triclinic CaZn$_3$O$_4$ (P1, No. 1), ordering with P1 symmetry, 42% of pairs unlike; vdW-DF (remark: doubtful: a label or description may not fit the structure that was computed); relative energy E$_{rel}$ (reference: Cm ordering): 0.012 meV atom⁻¹
Co3Cu (Pmmn); GGA-PBEsol; formation energy per atom: 0.11 eV per atom
hexagonal Cs$_3$Cl$_2$Br (P$\bar{6}$m2, No. 187); PET-OMat-S (machine-learned potential); mean atomic volume: 46.2 Å³ per atom
Sn2BiScSe2S3 (Cm); HSE06; computed electronic band gap: 0.66 eV
monoclinic In$_5$GaAl$_2$Sb$_8$ (Cm, No. 8); TPSS; density of states within about 0.4 eV of the Fermi energy: 0.371 states/eV per atom
monoclinic InSeS (C2/m, No. 12); HSE06+D3; computed electronic band gap: 1.37 eV
T′-type La326, under an applied pressure of 2 GPa; BEEF-vdW; mean atomic volume: 14.0 Å³ per atom; vs lab value: La3Ni2O6 (I4/mmm) at ambient pressure: volume 13.83 Å³/atom (298 K, diffraction)
orthorhombic C$_5$H$_3$I$_2$N (Fmm2, No. 42), under an applied pressure of 1 GPa; AK13; computed electronic band gap: 3.65 eV
tetragonal Ag$_5$Li$_3$ (P4/mmm, No. 123); r²SCAN; lattice constant a: 2.893 Å; c: 16.79 Å; volumetric mass density: 6.617 g/cm3; ⟨d$_{NN}$⟩: 2.831 Å; shortest bond length from Ag to its first coordination sphere: 2.769 Å; d$_{max}$ from Ag to its first coordination shell: 2.916 Å
hexagonal SrPdAs (P$\bar{6}$m2, No. 187), in the unit cell of BaPdAs; GGA-PBEsol; elastic stiffness c13: 17.20 GPa; elastic stiffness c33: 66.65 GPa; elastic stiffness c44: 18.02 GPa; Poisson's ratio (Hill): 0.289; longitudinal sound velocity v$_l$ (polycrystalline): 3.754 km s⁻¹; polycrystalline shear wave velocity: 2.046 km s⁻¹
rhombohedral In$_3$Al$_2$N$_4$Sb (R3m, No. 160); SevenNet-l3i5 (machine-learned potential); isotropic shear modulus μ (Hill approximation): 31.14 GPa; E$_{Hill}$: 83.77 GPa; elastic stiffness c11: 133.0 GPa; elastic stiffness c12: 60.21 GPa; elastic stiffness c13: 65.16 GPa; elastic stiffness c33: 172.1 GPa
tetragonal VRuCu$_2$ (P4/mmm, No. 123); PET-OMat-S (machine-learned potential); elastic stiffness c44: 114.0 GPa; Poisson's ratio (Hill): 0.303
rhombohedral GaIn$_4$AsBi$_4$ (R3m, No. 160), in the unit cell of GaIn$_4$AsSb$_4$; r²SCAN; ⟨d$_{NN}$⟩: 2.746 Å; mean Bi-site bond distance (CN = 4): 2.812 Å
orthorhombic Ti$_4$Pd$_4$AgAu$_3$ (Imm2, No. 44); GGA-PBEsol; formation energy per atom: -0.56 eV per atom
triclinic Co$_8$P$_8$Te$_5$Se$_3$ (P1, No. 1), biaxially strained by -3% in the (001) plane; evGW0@r²SCAN; computed minimum direct band gap: 1.305 eV
trigonal MoSn$_2$SSe$_5$ (P3m1, No. 156); r²SCAN+rVV10; formation energy per atom: -0.40 eV per atom